Computed values

## V2Co3Cu3 in #12
PET-OMat-S (machine-learned potential) results
remark: without LO-TO splitting
maximum zone-center phonon frequency (no LO-TO splitting): 278 cm⁻¹

## ordered Hg0.5Mg0.5Te in #186
GGA-PBE results
remark: without LO-TO splitting
maximum zone-center phonon frequency (no LO-TO splitting): 253 cm⁻¹

## ordered TiSi0.5Ge0.5 in #12, under biaxial strain of -1% in the (001) plane
PET-MAD-S 1.6 (machine-learned potential) results
remark: without LO-TO splitting
maximum zone-center phonon frequency (no LO-TO splitting): 355 cm⁻¹

## RuMg in #123
GGA-PBEsol results
remark: without LO-TO splitting
maximum zone-center phonon frequency (no LO-TO splitting): 299 cm⁻¹

## K2HgZnAs2 in P-6m2
PET-OMat-S (machine-learned potential) results
remark: without LO-TO splitting
maximum zone-center phonon frequency (no LO-TO splitting): 182 cm⁻¹

## ScAlO3 in #161, under biaxial strain of +1.5% in the (0001) plane
GGA-PBEsol results
remark: without LO-TO splitting
maximum zone-center phonon frequency (no LO-TO splitting): 681 cm⁻¹

## TiS2 in #164
r2SCAN+rVV10 results
remark: without LO-TO splitting
maximum zone-center phonon frequency (no LO-TO splitting): 380 cm⁻¹

## InB3P4 in #215
MACE-MPA-0 (machine-learned potential) results
remark: without LO-TO splitting
maximum zone-center phonon frequency (no LO-TO splitting): 473 cm⁻¹

## Hf3SSe5 in #156, pressure: 4 GPa
r2SCAN+rVV10 results
remark: without LO-TO splitting
maximum zone-center phonon frequency (no LO-TO splitting): 323 cm⁻¹

## zinc-blende InAs in #216, under biaxial strain of -0.8% in the (001) plane
PET-OMAD-S+D3(BJ) (machine-learned potential) results
remark: without LO-TO splitting
maximum zone-center phonon frequency (no LO-TO splitting): 222 cm⁻¹
experimental value: unstrained InAs (F-43m): highest zone-centre phonon = 221.8 cm⁻¹ (polycrystal, 295 K, micro-Raman)

## ordered Ga0.125Al0.875P in #6, +1% uniaxial strain parallel to [010]
GGA-PBEsol results
remark: without LO-TO splitting
maximum zone-center phonon frequency (no LO-TO splitting): 431 cm⁻¹

## CoNiSi in F-43m, on the lattice of PtNiSi
PET-OMat-S (machine-learned potential) results
remark: without LO-TO splitting
maximum zone-center phonon frequency (no LO-TO splitting): 250 cm⁻¹

## Pb2ZrHfO6 in #160
MACE-MPA-0 (machine-learned potential) results
remark: without LO-TO splitting
maximum zone-center phonon frequency (no LO-TO splitting): 755 cm⁻¹

## GaTe, 2D sheet
SevenNet-l3i5+D3(BJ) (machine-learned potential) results
remark: without LO-TO splitting
maximum zone-center phonon frequency (no LO-TO splitting): 258 cm⁻¹

## NaAsF4 in #166
GGA-PBE results
remark: without LO-TO splitting
maximum zone-center phonon frequency (no LO-TO splitting): 437 cm⁻¹

## 1T-SnSe2 in #164, pressure: 8 GPa
r2SCAN+rVV10 results
remark: without LO-TO splitting
maximum zone-center phonon frequency (no LO-TO splitting): 263 cm⁻¹

## ordered Hf0.5Zr0.5O2 in #115, +1.6% biaxial (001) strain at constant perpendicular cell length
GGA-PBE results
remark: without LO-TO splitting
maximum zone-center phonon frequency (no LO-TO splitting): 609 cm⁻¹

## CdZn3SO3 in Pm, +1.5% biaxial strain in the (001) plane
r²SCAN results
remark: without LO-TO splitting
maximum zone-center phonon frequency (no LO-TO splitting): 538 cm⁻¹

## Rb2SnO2 in P212121
GGA-PBE results
remark: without LO-TO splitting
maximum zone-center phonon frequency (no LO-TO splitting): 571 cm⁻¹

## Be12Zr in I4/mmm
PET-OMat-S (machine-learned potential) results
remark: without LO-TO splitting
maximum zone-center phonon frequency (no LO-TO splitting): 792 cm⁻¹

## MgGe3Zn2O6 in #156
GGA-PBE results
remark: without LO-TO splitting
maximum zone-center phonon frequency (no LO-TO splitting): 661 cm⁻¹

## ZrRuPdSi2 in I-4m2
PET-OMat-S (machine-learned potential) results
remark: without LO-TO splitting
maximum zone-center phonon frequency (no LO-TO splitting): 529 cm⁻¹

## CdGeCl6, 2D sheet, in the unit cell of CdSiCl6
GGA-PBE results
remark: without LO-TO splitting
maximum zone-center phonon frequency (no LO-TO splitting): 325 cm⁻¹

## MgMn5S3Se3 in #156
SevenNet-0 (machine-learned potential) results
remark: without LO-TO splitting
maximum zone-center phonon frequency (no LO-TO splitting): 305 cm⁻¹